First-principles data

monoclinic Zn2Sn2BiP2As (C2)
functional: DFT-LDA
computed bandgap: 0.00 eV

rhombohedral ordered Sn0.2Ge0.8 (R3m), under uniaxial strain of -0.8% in the [0001] direction
functional: HSE
computed bandgap: 0.00 eV

Zr2Pt2GaSb (I-42d), at 1 GPa
functional: HSE
computed bandgap: 1.44 eV

rock-salt BaO, (001) plane strained biaxially by -2.4%
functional: optB88-vdW
computed bandgap: 1.88 eV
experimental value: unstrained BaO (Fm-3m): band gap 4.2 eV (single crystal)

theta-Al2O3
functional: r²SCAN
computed bandgap: 5.55 eV
experimental value: band gap 7.4 eV (θ)

Rb2H2S (C2/c)
functional: GW (G0W0 from r2SCAN)
computed bandgap: 5.44 eV

orthorhombic TaSi2 (Cmcm)
functional: DFT-LDA
computed bandgap: 0.00 eV
experimental value: TaSi2 (P6422): band gap 0 eV (a metal, no gap)

NaMnCl3 (R-3)
functional: PBEsol+DMFT
computed bandgap: 5.30 eV

beta-InSe, under uniaxial strain of +2% in the [1-100] direction
functional: r2SCAN+D3(BJ)-ATM
computed bandgap: 0.73 eV
experimental value: InSe (P63/mmc): band gap 1.34 eV (as the energy of the lowest free exciton, at 17 K, by optical absorption, on a single crystal)

tetragonal Hf2ZrGeO8 (I-4)
functional: HSE
computed bandgap: 6.01 eV

rhombohedral ordered Sn0.125Si0.375Ge0.5 (R3m)
functional: HISS+SOC
computed bandgap: 0.51 eV

HfTi2C2 (R-3m)
functional: GGA-PBEsol
computed bandgap: 0.00 eV

hexagonal close-packed Zn
functional: r²SCAN
computed bandgap: 0.00 eV
experimental value: band gap 0 eV (a metal, no gap)

cubic Cs2HfBr6
functional: evGW0@r2SCAN
computed bandgap: 6.10 eV

orthorhombic Al3PAsSb (C222_1), under an applied pressure of 1.5 GPa
functional: DD-RSH-CAM
computed bandgap: 1.80 eV

orthorhombic Cd3MoN4 (Pmn2_1)
functional: optB86b-vdW
computed bandgap: 1.41 eV

Hf2S3Te (Pm)
functional: HSEsol
computed bandgap: 0.38 eV

rhombohedral Zr2Pt2SnSi (R3m), at the lattice parameters of Zr2Pt2GeSi
functional: HSEsol
computed bandgap: 1.53 eV

monoclinic Cu4Hg2SiGeS8 (Pm)
functional: CAM-B3LYP
computed bandgap: 4.28 eV

orthorhombic PbHgSn2Se4 (Pmmm)
functional: HISS
computed bandgap: 0.00 eV

Sr2Y2O5 (C2/m)
functional: HSE
computed bandgap: 4.87 eV

trigonal Al2BP2As (P3m1), (0001) plane strained biaxially by +1%
functional: HSE
computed bandgap: 1.84 eV

tetragonal ordered Cs0.5Rb1.5Se (P-4m2), at the lattice parameters of CsRb3S2
functional: HSE
computed bandgap: 2.75 eV

zinc-blende BeS, (110) plane strained biaxially by +2%, remaining dimensions unchanged
functional: GW (G0W0 from PBEsol)
computed bandgap: 4.39 eV
experimental value: unstrained BeS (F-43m): band gap 5.5 eV